* RbTlCl2 (Fm-3m): r²SCAN V/N 29.3 A^3/atom
* Li2CeF6 (P-31m): HSE06 calculated band gap 5.11 eV
* UFeSi (Pnma): PBE V/N 15.4 A^3/atom; vs expt.: volume = 16.23 Å³/atom (diffraction)
* chalcopyrite BeSiN2 (I-42d), start: r²SCAN: G0W0 from r2SCAN G0W0-corrected r2SCAN minimum direct band gap 5.72 eV, energy difference between the lowest direct and fundamental quasiparticle gaps (G₀W₀, r²SCAN starting point) 0.00 eV
* Li5Cu10Al2Si3 (I4/mmm): r²SCAN magnetic moment per atom 0.00 μB/atom
* AgPt3O6 (Cmmm): r²SCAN formation enthalpy -0.58 eV/atom
* Ti3As (Pm-3n): PBE magnetic moment per atom 0.00 μB/atom
* TlTaN2 (R-3m): HSE06 calculated band gap 0.48 eV
* MgCuZn (P63/mmc): r²SCAN mass per unit volume 5.64 g/cm^3, cohesive energy (E_coh) 2.46 eV/atom, density of states at the Fermi energy 0.268 per eV per atom
* Nb2VCAs (Cmcm): r²SCAN mass per unit volume 7.68 g/cm^3, E_compound − E_competing phases 3 meV atom⁻¹, cohesive energy (E_coh) 6.28 eV/atom, density of states at the Fermi energy 0.53 per eV per atom
* PbSn2O5 (C2/m): r²SCAN V/N 13.6 A^3/atom
* Na2CuAlP2 (Ibam): HSE06 calculated smallest direct band-gap energy E_g,dir 2.18 eV